Simulation summary

r²SCAN+D3(BJ)-ATM gives the BP(11-20) surface (space group R-3m) (film 8.1 angstroms in thickness) an IP of 5.54 eV. revPBE+D3(BJ) predicts that the Te2GeO6(010) surface (space group P21/c) (film 13.8 angstroms in thickness) has an IP of 6.59 eV. LDA gives a nanosheet of 3R-MoS2 (space group R3m) (3 ML) (remark: doubtful) an IP of 5.39 eV. When MoS2 (2H monolayer, P63/mmc) is measured, the ionisation energy is 6.02 eV (monolayer, UPS). PBEsol gives the Li2O(111) surface (space group Fm-3m) (film 16.0 angstroms in thickness) an IP of 3.98 eV. r²SCAN+rVV10 gives a nanosheet of HfSSe (space group P3m1) (4 ML) (remark: doubtful) an IP of 5.91 eV. PBEsol predicts that the (110) surface of zinc-blende GaN (space group F-43m) (11.2 Å film) has an IP of 5.83 eV. Measurements on GaN (P63mc) find an ionisation energy of 7.5 eV (p-type; sum of electron affinity and band gap). rev-vdW-DF2 gives a nanosheet of GeSb2Se2Te2 (space group R3m) (1-layer) (remark: doubtful) an IP of 5.26 eV. HSE06 predicts that a (100)-oriented slab of SiO2 (thickness: approx. 8 Å) has an IP of 9.40 eV. LDA predicts that the (111) surface of K2S (space group Fm-3m) (16.6 Å film) has an IP of 3.50 eV. PBE predicts that the CdHgZnTe3(010) surface (space group Imm2) (film 6.9 angstroms in thickness) has an IP of 5.10 eV. r²SCAN+D3(BJ) gives a nanosheet of BiSbSeTe2 (space group R3m) (2 ML) (remark: doubtful) an IP of 5.10 eV. PBE gives the antifluorite Rb2Se(110) surface (space group Fm-3m) (film 23.0 angstroms in thickness) an IP of 3.37 eV. HSE06@PBE predicts that the Cs2Au2Br3Cl3(110) surface (space group Fmm2) (film 12.0 angstroms in thickness) (remark: doubtful: the k-mesh, or the interpolation on it, may be too coarse) has an IP of 7.29 eV. PBE predicts that the (100) surface of HfTiO4 (space group Pmma) (7.8 Å film) has an IP of 6.73 eV. PBEsol predicts that a nanosheet of ZrSnS4 (space group P2/m) (2 ML) has an IP of 6.53 eV. revPBE+D3(BJ) gives a sheet of Sb2Se3 an IP of 5.32 eV.